Computed values

crystal & symmetry & system & theory & remark & result & observed \\
\hline
IrTe$_2$ (iridium ditelluride) & C2/m, No. 12 & - & PBE & - & V/N 25.4 A^3/atom & IrTe2 (C2): volume 23.77 Å³/atom (100 K, diffraction) \\
GeSnO4 & Cmmm & (010) surface, 6.6 Å film & HSE06@PBE & - & computed lowest direct bandgap 2.976 eV & - \\
RuCoAl & Cmcm, No. 63 & - & PET-OMat-S (machine-learned potential) & - & bulk elastic modulus 182 GPa & - \\
α-silver(II) fluoride & - & two-dimensional (2D) nanosheet, 1L & rev-vdW-DF2 & - & formation energy from the elements -1.07 eV/atom & - \\
α-PbO2-type titanium dioxide & - & (100)-oriented surface, 6.8 Å slab & PBE0 & - & computed lowest direct bandgap 4.943 eV & bulk TiO2 (anatase, I41/amd): smallest direct gap 3.5 eV \\
TaTe$_2$ (tantalum ditelluride) & P6$_3$/mmc, No. 194 & $\mathrm{Se_{Te}}$ defect, 1 out of 16 & optB88-vdW & doubtful: the cells may differ in a second way, such as a distortion that only some of them made, so their differences needn't come from the stated change & density of electronic states g(E) within roughly 0.4 eV on either side of the Fermi level 0.608 states/eV per atom & - \\
orthorhombic tridymite (silica) & C222$_1$, No. 20 & (110)-oriented surface, 13.0 Å slab & HSE06@PBE & - & computed VBM–CBM gap 3.94 eV & bulk SiO2 (amorphous, fused silica): band gap 9.0 eV (298 K) \\
CaMoO4 & I41/a & (001) surface, 11.1 Å film & HSE06 & - & E$_{vac}$ − E$_{VBM}$ 8.44 eV & - \\
HfOTe & P3m1, No. 156 & (11$\bar{2}$0)-oriented surface, 5.3 Å slab & PBEsol & - & surface formation energy 0.68 J/m^2 & - \\
BiSbTe$_3$ & R3m, No. 160 & two-dimensional (2D) nanosheet, 2-layer & PBE+D3(BJ) & - & cleavage energy 0.47 J/m^2 & - \\
TaNbAsP & Imm2, No. 44 & (100)-oriented surface, 6.7 Å slab & r²SCAN & - & WF 4.75 eV & - \\
IrPt & Pmmn, No. 59 & (010)-oriented surface, 7.7 Å slab & MACE-MPA-0 (machine-learned potential) & - & surface formation energy 2.38 J/m^2 & - \\
TiSi (titanium monosilicide) & Cmmm, No. 65 & (010)-oriented surface, 10.3 Å slab & r2SCAN+rVV10 & - & density of electronic states g(E) within roughly 0.2 eV on either side of the Fermi level 0.629 states/eV per atom & - \\
1T-nickel ditelluride & P$\bar{3}$m1, No. 164 & (10$\bar{1}$0)-oriented surface, 10.0 Å slab & PET-OMat-S (machine-learned potential) & - & surface formation energy 0.38 J/m^2 & - \\
AlCu & - & (11$\bar{2}$0) surface slab, thickness ≈ 8 Å, Sn substituted for the outermost Al & PBEsol & - & mean NN distance 2.486 angstrom; geometric thickness (center to center of the outermost atoms) 7.998 angstrom; first-neighbor distance from a substitutional site to the film's host atoms 2.689 angstrom & - \\
NbTiO4 & Cmmm & - & PBEsol & - & unit-cell parameter a 6.621 angstrom; lattice parameter b 6.757 angstrom; cell length c 2.955 angstrom; calculated density 5.145 g/cm^3; mean NN distance 1.982 angstrom; average distance d$_{avg}$ from Nb to the 6 nearest atoms 2.021 angstrom & - \\
ordered In$_{0.8}$Al$_{0.2}$P & I$\bar{4}$, No. 82 & (100)-oriented surface, 9.3 Å slab & PBE+D3(BJ) & doubtful: it includes the strain energy of another functional's geometry & surface formation energy 1.06 J/m^2 & - \\
rock-salt scandium nitride & Fm$\bar{3}$m, No. 225 & (001)-oriented surface, 13.4 Å slab & PW91 & doubtful: it includes the strain energy of another functional's geometry & surface formation energy 1.24 J/m^2 & - \\
NiCo$_2$S$_4$ (nickel cobalt sulfide) & I4$_1$/amd, No. 141 & - & PBEsol & - & unit-cell parameter a 6.503 angstrom; cell length c 9.196 angstrom & - \\
B2 CoGa & Pm$\bar{3}$m, No. 221 & (110)-oriented surface, 12.2 Å slab & PBE & - & surface formation energy 1.39 J/m^2 & - \\
Ruddlesden–Popper Ba$_3$Zr$_2$O$_7$ & - & neutral $\mathrm{V_{O}}$ defect (site 1 of 3), 24-atom supercell, elemental reference states & PBEsol & - & formation energy E$_f$ 6.58 eV & - \\
Zr$_2$GeSiO$_8$ & I$\bar{4}$, No. 82 & - & MACE-MPA-0 (machine-learned potential) & - & formation energy from the elements -2.94 eV/atom & - \\
Ba$_3$GaN$_3$ & P6$_3$/m, No. 176 & (0001)-oriented surface, 14.2 Å slab & vdW-DF-C09 & doubtful: it includes the strain energy of another functional's geometry & surface formation energy 0.68 J/m^2 & - \\
TiCo$_2$NiSi$_2$ & Pmc2$_1$, No. 26 & $\mathrm{Al_{Si}}$ defect (next to 5 Co, 3 Ni, 2 Si and 2 Ti), dopant: Al, 25% & PBEsol & - & unit-cell parameter a 3.512 angstrom; lattice parameter b 7.612 angstrom; cell length c 5.199 angstrom; average distance from the dopant site to its 12 nearest neighbors 2.571 angstrom; ΔV/V (per-atom volumes) 1.335 % & - \\